{"formula": "hexagonal Ga2SeS", "sg": "P6_3mc", "case": "(0001)-plane biaxial strain: +1.5%", "xc": "PBE+D3(BJ)", "remark": "without LO-TO splitting", "highest phonon wavenumber at q = 0 (without LO–TO splitting) [cm-1]": 325, "measured": "unstrained GaSe0.5S0.5 (alloy, layered hexagonal, P63/mmc): highest zone-centre phonon 340 cm⁻¹ (Raman spectroscopy)"}
{"formula": "rock-salt ScSb", "sg": "Fm-3m", "case": "+2% uniaxial strain along [001]", "xc": "SevenNet-0 (machine-learned potential)", "remark": "without LO-TO splitting", "highest phonon wavenumber at q = 0 (without LO–TO splitting) [cm-1]": 139}
{"formula": "rhombohedral SrSc2TiO6", "sg": "R32", "xc": "rigid-ion Morse (force field)", "remark": "without LO-TO splitting", "highest phonon wavenumber at q = 0 (without LO–TO splitting) [cm-1]": 839}
{"formula": "orthorhombic TiSi", "sg": "Cmmm", "xc": "PBEsol", "remark": "without LO-TO splitting", "highest phonon wavenumber at q = 0 (without LO–TO splitting) [cm-1]": 365}
{"formula": "rhombohedral Sn3HfO8", "sg": "R-3", "xc": "PBEsol", "remark": "without LO-TO splitting", "highest phonon wavenumber at q = 0 (without LO–TO splitting) [cm-1]": 656}
{"formula": "AlB2-type NbB2", "sg": "P6/mmm", "case": "+1% uniaxial strain along [0001]", "xc": "SevenNet-l3i5 (machine-learned potential)", "remark": "without LO-TO splitting", "highest phonon wavenumber at q = 0 (without LO–TO splitting) [cm-1]": 802}
{"formula": "orthorhombic Ba2OCl2", "sg": "Cmmm", "xc": "PBE", "remark": "without LO-TO splitting", "highest phonon wavenumber at q = 0 (without LO–TO splitting) [cm-1]": 371}
{"formula": "trigonal CaBe2CS", "sg": "P3m1", "case": "(0001)-plane biaxial strain: +3.6%", "xc": "SevenNet-l3i5 (machine-learned potential)", "remark": "without LO-TO splitting", "highest phonon wavenumber at q = 0 (without LO–TO splitting) [cm-1]": 837}
{"formula": "trigonal InAlPAs", "sg": "P3m1", "case": "under uniaxial strain of +1.5% in the [11-20] direction", "xc": "PET-MAD-S 1.6 (machine-learned potential)", "remark": "without LO-TO splitting", "highest phonon wavenumber at q = 0 (without LO–TO splitting) [cm-1]": 370}
{"formula": "trigonal GaAl2Sb3", "sg": "P3m1", "xc": "PBE", "remark": "without LO-TO splitting", "highest phonon wavenumber at q = 0 (without LO–TO splitting) [cm-1]": 313}
{"formula": "rhombohedral ScAlGa2N4", "sg": "R3m", "case": "(0001)-plane biaxial strain: +1.6%", "xc": "PBE", "remark": "without LO-TO splitting", "highest phonon wavenumber at q = 0 (without LO–TO splitting) [cm-1]": 667}
{"formula": "VFeSb", "sg": "F-43m", "xc": "r²SCAN", "remark": "without LO-TO splitting", "highest phonon wavenumber at q = 0 (without LO–TO splitting) [cm-1]": 280}
{"formula": "Sn2NF4Cl", "sg": "Pmmm", "xc": "PET-MAD-S 1.6 (machine-learned potential)", "remark": "without LO-TO splitting", "highest phonon wavenumber at q = 0 (without LO–TO splitting) [cm-1]": 823}
{"formula": "MoSeTe", "case": "isolated sheet, ε_biax = +1.2% in plane", "xc": "PBE", "remark": "without LO-TO splitting", "highest phonon wavenumber at q = 0 (without LO–TO splitting) [cm-1]": 312}
{"formula": "1T-NbSe2", "xc": "PBE+D3(BJ)", "remark": "without LO-TO splitting", "highest phonon wavenumber at q = 0 (without LO–TO splitting) [cm-1]": 311}
{"formula": "monoclinic Pt4GeSi3", "sg": "Pm", "xc": "SevenNet-0 (machine-learned potential)", "remark": "without LO-TO splitting", "highest phonon wavenumber at q = 0 (without LO–TO splitting) [cm-1]": 361}
{"formula": "orthorhombic AuInF4", "sg": "Cmmm", "xc": "PET-MAD-S 1.6+D3(BJ) (machine-learned potential)", "remark": "without LO-TO splitting", "highest phonon wavenumber at q = 0 (without LO–TO splitting) [cm-1]": 528}
{"formula": "orthorhombic SnSi3", "sg": "Fmm2", "xc": "PBEsol", "remark": "without LO-TO splitting", "highest phonon wavenumber at q = 0 (without LO–TO splitting) [cm-1]": 477}
{"formula": "L12 LaSn3", "case": "+2.25% [001] uniaxial strain, lateral dimensions fixed", "xc": "PET-MAD-S 1.6 (machine-learned potential)", "remark": "without LO-TO splitting", "highest phonon wavenumber at q = 0 (without LO–TO splitting) [cm-1]": 122}
{"formula": "orthorhombic Y3Sc4GaN8", "sg": "Pmmm", "xc": "PET-OMat-S (machine-learned potential)", "remark": "without LO-TO splitting", "highest phonon wavenumber at q = 0 (without LO–TO splitting) [cm-1]": 655}
{"formula": "rhombohedral TaNb2N3", "sg": "R32", "case": "(0001)-plane biaxial strain: -3%", "xc": "PBE", "remark": "without LO-TO splitting", "highest phonon wavenumber at q = 0 (without LO–TO splitting) [cm-1]": 607}
{"formula": "MgHfAgTl", "sg": "F-43m", "xc": "PET-OMat-S (machine-learned potential)", "remark": "without LO-TO splitting", "highest phonon wavenumber at q = 0 (without LO–TO splitting) [cm-1]": 194}
{"formula": "CaFCl", "sg": "P63/mmc", "xc": "PBE", "remark": "without LO-TO splitting", "highest phonon wavenumber at q = 0 (without LO–TO splitting) [cm-1]": 322}
{"formula": "tetragonal CoPdSi2", "sg": "P4/mmm", "xc": "PET-OMat-S (machine-learned potential)", "remark": "without LO-TO splitting", "highest phonon wavenumber at q = 0 (without LO–TO splitting) [cm-1]": 378}
{"formula": "CoPt2NiAl4", "sg": "I4mm", "xc": "PET-OMat-S (machine-learned potential)", "remark": "without LO-TO splitting", "highest phonon wavenumber at q = 0 (without LO–TO splitting) [cm-1]": 341}
{"formula": "monoclinic WMoO6", "sg": "P2_1", "case": "under biaxial strain of +2.4% in the (001) plane, other dimensions fixed", "xc": "PBEsol", "remark": "without LO-TO splitting", "highest phonon wavenumber at q = 0 (without LO–TO splitting) [cm-1]": 989}
{"formula": "GaAlN2", "sg": "R-3m", "xc": "PET-MAD-S 1.6 (machine-learned potential)", "remark": "without LO-TO splitting", "highest phonon wavenumber at q = 0 (without LO–TO splitting) [cm-1]": 771}
{"formula": "cubic RuNiSi", "sg": "F-43m", "xc": "PBE", "remark": "without LO-TO splitting", "highest phonon wavenumber at q = 0 (without LO–TO splitting) [cm-1]": 281}
{"formula": "trigonal PtCu2", "sg": "P-3m1", "case": "(0001)-plane biaxial strain: +0.5%", "xc": "PBE", "remark": "without LO-TO splitting", "highest phonon wavenumber at q = 0 (without LO–TO splitting) [cm-1]": 234}
{"formula": "CsCl-type CoSi", "case": "(111)-plane biaxial strain: +2.4%", "xc": "PBE", "remark": "without LO-TO splitting", "highest phonon wavenumber at q = 0 (without LO–TO splitting) [cm-1]": 315, "measured": "unstrained CoSi (B20 cubic, P213): highest zone-centre phonon 423.4 cm⁻¹ (single crystal, 40 K, inelastic neutron scattering)"}
{"formula": "tetragonal Ba2ZrPbO6", "sg": "P4/mmm", "xc": "PET-OMat-S (machine-learned potential)", "remark": "without LO-TO splitting", "highest phonon wavenumber at q = 0 (without LO–TO splitting) [cm-1]": 685}
{"formula": "tetragonal Hf4ZrTiSi2O16", "sg": "P-4m2", "xc": "PET-OMat-S (machine-learned potential)", "remark": "without LO-TO splitting", "highest phonon wavenumber at q = 0 (without LO–TO splitting) [cm-1]": 983}